First-principles data

Zr5Si3 [Fmmm], Mo substituting for Zr (14-fold site), 1 in 20; TM (remark: doubtful: it includes the strain energy of another functional's geometry); energy of substitution 0.15 eV
Te2BiAsCl2 [Cm, monoclinic]; r2SCAN+rVV10 (remark: doubtful: it includes the strain energy of another functional's geometry); energy of mixing ΔE_mix (reference states: TeAsCl and TeBiCl, both in space group P63mc) 1.072 meV per atom
iridium(0001) surface [P6_3/mmc, hexagonal], 6.6 Å film; WC; DOS within ~0.2 eV of EF 1.599 states/eV per atom
GaPtMg2Sr [I4mm, tetragonal]; SevenNet-0 (machine-learned potential); formation energy -0.58 eV/atom
Cu4YP2 [P4_2/mnm, tetragonal], neutral copper antisite on the yttrium site, 28-atom cell, from the pure elements; PET-OMAD-S (machine-learned potential); energy of formation 4.22 eV
Ba2Pt2In [C2/c], (010) surface, 9.3 Å film; MACE-MPA-0 (machine-learned potential); surface formation energy 0.59 J/m^2
CaLaCd2 [Fm-3m], Sc substituting for Ca, 12.5% Sc; DFT-LDA; DOS within ~0.4 eV of EF 0.731 states/eV per atom
VBaF6(11-20) surface [R-3, rhombohedral], 3.7 Å film; r2SCAN+SOC; ionization potential (IP) 6.22 eV
rock-salt zirconium(III) nitride(0 0 1) surface [Fm-3m, cubic], 11.4 Å film; DFT-LDA; work function 2.56 eV; vs experiment: ZrN (Fm-3m): work function 3.9 eV
SnCu2Au [Amm2, orthorhombic], lithium-for-copper substitution (site 2 of 3), 25% Li; r²SCAN; a 4.435 Å; b lattice parameter 5.942 Å; lattice parameter c 9.751 Å; average distance from the impurity site to the 12 nearest atoms 2.817 Å; relative change in mean atomic volume 0.143 %
ScSbSeTe2 [C2/m, monoclinic], neutral selenium vacancy (next to 6 Sc), 30-atom cell; r2SCAN+D3(BJ); DOS within ~0.4 eV of EF 0.249 states/eV per atom
AgCuNi4 [P-1, triclinic]; r²SCAN; DOS within ~0.4 eV of EF 1.095 states/eV per atom; degree of spin polarisation around EF -70.13 %; largest atomic spin magnetic moment 0.628 μ_B
VMn3Te8, sheet; optB88-vdW; DOS within ~0.4 eV of EF 0.568 states/eV per atom; degree of spin polarisation around EF 32.06 %; largest atomic spin magnetic moment 3.141 μ_B
AlGaPtSc, (110) thin film, about 12 Å thick (on the ordered crystal's own axes), with Zr for the outermost Sc; GGA-PBEsol; work function 3.59 eV
Al4GaFe5(1 1 0) surface [P4/mmm, tetragonal], 8.1 Å film; MACE-MPA-0 (machine-learned potential); surface formation energy 1.58 J/m^2
BiU2N2 [I4/mmm, tetragonal]; GGA-PBEsol; mean atomic volume 18.3 Å3/atom; vs experiment: volume 19.37 Å³/atom (diffraction)
AlAuNb(1 0 0) surface [I4mm, tetragonal], 8.9 Å film; r²SCAN; work function 3.89 eV
Sb4S3Te3 [P2/m, monoclinic]; rVV10; compression modulus 35 GPa
Zn3HgS3Te [R3m, rhombohedral]; r²SCAN; a 3.981 Å; lattice parameter c 40.30 Å
AuRh2Hf2 [P4/mbm, tetragonal]; PET-OMat-S (machine-learned potential); mean atomic volume 17.9 Å3/atom
Sn2Mn3(10-11) surface [R-3m, rhombohedral], 8.9 Å film; GGA-PBEsol (remark: not the ground state; doubtful: the cells may be in different spin or electronic states, so their differences needn't come from the stated change); shortest interatomic contact 2.242 Å
Al5Ag [P-3m1, trigonal], nickel-for-aluminum substitution (site 1 of 3), 1 in 20; HSE; energy of substitution -0.94 eV
AuNi4 [C2/m, monoclinic]; HSE (remark: doubtful: the cell isn't fully relaxed); magnetic moment 0.75 μB/atom
lead hafnium oxide(11-20) surface [R-3, rhombohedral], 11.3 Å film; HSE12s; conduction band minimum below the vacuum level 2.25 eV
InZnPt(1 1 0) surface [F-43m, cubic], 10.9 Å film; r2SCAN+SOC; theoretical bandgap energy 0.00 eV
Zn5Au(0 1 0) surface [P2_1/m, monoclinic], 16.0 Å film; HSE12s; theoretical bandgap energy 0.00 eV
MgZn2Te3 [I-4m2], (100) surface, 6.5 Å film; HSE; avg. NN distance rNN 2.649 Å; film thickness measured between the outermost atomic centers 4.791 Å; shortest interatomic contact 2.607 Å
SnGe2SeTe2(0 1 0) surface [Cm, monoclinic], 6.3 Å film; GGA-PBEsol; conduction band minimum below the vacuum level 4.34 eV
PdCo2Si2 [P4/mbm, tetragonal]; HSE (remark: doubtful: it includes the strain energy of another functional's geometry); formation energy -0.35 eV/atom
Ni3La4Sb8 [P-4m2, tetragonal]; PBEsol+DMFT; maximum dynamically screened moment of a d shell in the paramagnetic state 0.079 μ_B; maximum equal-time d-shell moment 0.989 μ_B
Zr3CN2 [P-6m2, hexagonal]; GGA-PBEsol; formation energy -1.53 eV/atom
Sb3AsS6, neutral As vacancy in a sheet, 40-atom cell, from the pure elements; MS-B86bl (remark: doubtful: it includes the strain energy of another functional's geometry); energy of formation 1.36 eV